Simulation summary

crystal, symmetry, system, functional, computed band gap E_g [eV], expt.
Rh2TiSi, I4/mmm, -, v2-sregTM, 0.00, -
ordered NbSe0.5S0.5, Pmm2, "(1,1) superlattice", WC, 0.00, -
ordered NaSrZn0.5Hg0.5Bi, P-4m2, "(1,1) superlattice", HSE06 hybrid DFT, 0.41, -
GaNbZr, P4/nmm, -, SCAN, 0.00, -
2H-CuScO2, -, -, HSE06 hybrid DFT, 3.70, CuScO2 (phase not stated): optical gap 3.3 eV
theta-tantalum mononitride, P-6m2, -, HSE06 hybrid DFT, 0.00, "TaN (ε, hexagonal B35): band gap 0 eV (a metal, no gap)"
ordered TaMo0.5W0.5N, P21/m, "(2,2) superlattice", MS2, 0.00, -
ordered Zn0.5Cd0.5As2, F222, "(1,1) superlattice", HSE06 hybrid DFT, 1.18, -
CuNiLaNaAs2, P-6m2, "(2,2) superlattice", r2SCAN+rVV10, 0.00, -
WNi2Fe, P4/mmm, -, HSE06 hybrid DFT, 0.00, -
BiSbNb2O8, Cm, "(1,1) superlattice", DFT-LDA, 2.02, -
scheelite-type CaMoO4, I41/a, -, r2SCAN meta-GGA, 3.77, "band gap 3.87 eV (powder, optical band gap)"
Al2SeSBr2, Pm, -, evGW0@r2SCAN, 4.72, -
ordered W0.5Mo0.5AsBr, P3m1, -, HSE06+D3(BJ), 1.07, -
SrH2S2, -, "2D slab, bilayer, 0° twist, H atop Sr", HSE06+D3, 4.86, -
GeSeS, P-4m2, "(2,2) superlattice", r2SCAN meta-GGA, 0.38, -